r²SCAN gives corundum-type V2O3 a cell parameter a of 4.969 Å and a c lattice constant of 13.991 Å. As measured, it has a = 4.952, c = 14.005 Å (corundum, 298 K).

G₀W₀@r2SCAN, plus r2SCAN's shift by spin-orbit coupling gives Zn2P2S6 [C2/m] (lattice parameters and atomic positions from r2SCAN+rVV10) a calculated direct gap E_g^dir of 3.93 eV.

BEEF-vdW gives huanzalaite (MgWO4) an isotropic shear modulus of 54.3 GPa, an isotropic Young's modulus of 143 GPa, an isotropic transverse contraction ratio of 0.316, an elastic stiffness constant C11 of 205 GPa, an elastic stiffness constant C12 of 84.7 GPa and an elastic stiffness constant C13 of 89.8 GPa.

GGA-PBEsol predicts that spinel CdCr2S4 [Fd-3m] has a spin moment of chromium of 2.66 Bohr magnetons. When CdCr2S4 (Fd-3m) is measured, the ordered moment is 3 μB (normal cubic spinel, single crystal, for Cr, 2 K, SQUID magnetometry).

HSEsol predicts that β-RuP4 [P-1] has a cell parameter a of 4.676 Å, a unit-cell edge length b of 7.099 Å, a c lattice constant of 7.465 Å, an angle between the b and c axes of 111.20 deg, an angle β between lattice vectors a and c of 90.37 deg and a unit cell angle ∠(a, b) of 100.39 deg. When RuP4 (P-1) is measured, a = 4.713 Å (diffraction, on the paper's own axes).

MACE-MPA-0 (a learned potential that was trained on PBE), at its own relaxed structure and not DFT's predicts that ZrIrSn [P-62c] has a formation energy from the elements of -0.7 eV atom⁻¹.

AM05 predicts that Lu5Sn3 [P63/mcm] has a formation energy from the elements of -0.7 eV atom⁻¹.

GGA-PBE predicts that K2EuGeSe5 [P21/c] (remark: it relaxed far from the starting structure) has a volume per atom of 30 Å3/atom. When it is measured, the volume is 29.22 Å³/atom (167 K, diffraction).

OFR2 gives L21 Rh2MnSn a spin moment of rhodium of 0.00 Bohr magnetons and a spin moment of manganese of 3.79 Bohr magnetons.

optB86b-vdW gives α-VIr [Cmmm] a formation energy from the elements of -0.5 eV atom⁻¹.

PBE+D3 predicts that hexagonal Sc3In [P63/mmc] has a longitudinal velocity of sound of 5.22 km s⁻¹, a transverse sound speed c_T of 3.06 km s⁻¹ and a Debye temperature T_D of 359 K. In experiments on it, the Debye temperature is 343 K (from elastic constants, sound velocity).

rev-vdW-DF2 predicts that Nb2CAs MAX phase has a volume per atom of 14 Å3/atom.

revPBE+D3 gives spinel-type K2Cd(CN)4 a volume per atom of 25 Å3/atom. Measurements on K2Cd(CN)4 (Fd-3m) find a volume of 24.06 Å³/atom (diffraction).

PBE+D3 gives α-ThSi2-type LaSi2 a formation energy from the elements of -0.7 eV atom⁻¹. Measurements on it find a formation enthalpy of -183 kJ/mol (298 K).

r²SCAN gives potassium blue bronze (K3Mo10O30) a formation energy from the elements of -2.2 eV atom⁻¹.

PBE0 gives cryolite-type K3YF6 [P21/c] a formation energy from the elements of -3.5 eV atom⁻¹.

r²SCAN predicts that In2Te3 [Imm2] has a calculated band gap of 0.5 eV. Experimentally, In2Te3 (sphalerite, high-temperature, F-43m) has a band gap of 1.0 eV (298 K, approximate).

optB86b-vdW gives C14 TaMn2 a cell parameter a of 4.770 Å and a c lattice constant of 7.859 Å. Experiment gives it a = 4.806, c = 7.952 Å (diffraction).

evGW0 gives PbCl2-type SnCl2 (lattice parameters and atomic positions from r2SCAN+rVV10) a calculated direct gap E_g^dir of 5.20 eV. Experimentally, it has a band gap of 3.9 eV.

revTPSS predicts that Cr2GeC MAX phase [P63/mmc] has an isotropic shear modulus of 101 GPa, an isotropic Young's modulus of 260 GPa, an isotropic transverse contraction ratio of 0.284, an elastic stiffness constant C11 of 306 GPa, an elastic stiffness constant C12 of 144 GPa and an elastic stiffness constant C13 of 136 GPa. In the lab, Cr2GeC (P63/mmc) shows a shear modulus of 80 GPa (211 MAX phase), a Young's modulus of 245 GPa and a Poisson's ratio of 0.29 (211 MAX phase).

revPBE+D3 gives FeB-type YPt a formation energy from the elements of -1.2 eV atom⁻¹. As measured, it has a formation enthalpy of -208 kJ/mol, or -1.078 eV/atom (powder, direct synthesis calorimetry at 1473 K).

RPBE gives rock-salt CaTe an incompressibility of 34 GPa. When it is measured, the bulk modulus is 42 GPa (powder).

vdW-DF-cx gives β-LiAl [Fd-3m] a formation energy from the elements of -0.2 eV atom⁻¹. In experiments on it, the formation enthalpy is -13 kcal/mol, or -0.282 eV/atom (298 K).

BEEF-vdW gives LuNiC2 [Amm2] a volume per atom of 12 Å3/atom.